| formula | symmetry | system | method | remark | calculated band gap E$_{g}$ [eV] | experiment |
|---|---|---|---|---|---|---|
| CsLuCdSe$_{3}$ | Cmcm, No. 63 | - | GGA-PBEsol | - | 2.04 | - |
| 2H-InAs | - | - | HSE | - | 0.47 | InAs (wurtzite, P63mc): band gap = 0.44 eV (nanostructure, 300 K, polarized photocurrent spectroscopy) |
| TlLiZnS2 | I-4m2 | - | GGA-PBEsol | - | 1.76 | - |
| RuNi$_{6}$Cu | P4/mmm, No. 123 | - | HSE12 | doubtful: it relaxed to a cell whose proportions differ from the given one's by over 8% | 0.00 | - |
| TaCo$_{5}$ | C2/m, No. 12 | - | r2SCAN+rVV10 | - | 0.00 | - |
| Ca3Li4In2 | C2/m | - | r²SCAN | - | 0.00 | - |
| Ru5NiSi6 | C2/m | +1% uniaxial strain along [010] | GGA-PBEsol | - | 0.00 | - |
| Co$_{2}$Ni$_{2}$Cu | R3m, No. 160 | - | PBEsol+DMFT | - | 0.00 | - |
| C$_{24}$H$_{12}$Cl$_{4}$N$_{4}$O$_{2}$S$_{8}$ | P$\bar{1}$, No. 2 | under an applied pressure of 2 GPa | r2SCAN+D3(BJ) | - | 0.00 | - |
| Nb$_{4}$CO$_{2}$N | P4/mmm, No. 123 | - | r²SCAN | - | 0.00 | - |
| C$_{3}$H$_{5}$N$_{3}$O$_{8}$ | Cmc2$_{1}$, No. 36 | - | rVV10 | - | 3.44 | - |
| FeRhPt | I4mm | +1.2% shear strain between [001] and [100] | r2SCAN+SOC | not the ground state | 0.00 | - |
| LaInH$_{6}$ | R$\bar{3}$m, No. 166 | - | HSE | - | 0.00 | - |
| Y$_{3}$InS$_{6}$ | Cmc2$_{1}$, No. 36 | ε = -2.25% along [100], all other strain components zero | LAK | - | 2.59 | - |
| Sc$_{2}$VNiO$_{6}$ | P2$_{1}$/c, No. 14 | - | r²SCAN | - | 0.17 | - |
| As$_{4}$Se$_{2}$S$_{3}$ | C2/c, No. 15 | uniaxial strain ε = -1.2% along [100] | HSE06+D3(BJ) | - | 1.35 | - |
| WRu2Pt | Amm2 | - | HSE | - | 0.00 | - |
| Co$_{2}$Pt$_{2}$Ni$_{3}$ | R$\bar{3}$m, No. 166 | uniaxial strain ε = -3.6% along [1$\bar{1}$00] | PBEsol+DMFT | - | 0.00 | - |
| In$_{3}$AlAs$_{2}$Sb$_{2}$ | Amm2, No. 38 | - | N12-SX | - | 0.51 | - |
| InGa$_{3}$AsSb$_{3}$ | Amm2, No. 38 | - | GGA-PBEsol | - | 0.00 | - |
| Pt$_{4}$S | P$\bar{4}$2$_{1}$c, No. 114 | under an applied pressure of 5 GPa | r²SCAN | - | 0.00 | - |
| SrGaSiH | P3m1, No. 156 | +2.4% (10$\bar{1}$0) biaxial strain | SOGGA | doubtful: the gap is so narrow that the bands may be crossed or inverted | 0.11 | - |
| Ti$_{2}$FeIr$_{2}$CuGa$_{2}$ | P$\bar{4}$m2, No. 115 | - | PBEsol+SOC | - | 0.00 | - |
| In$_{5}$AlP$_{2}$As$_{4}$ | P4mm, No. 99 | ε = +2% along [110], all other strain components zero | HSE | - | 0.00 | - |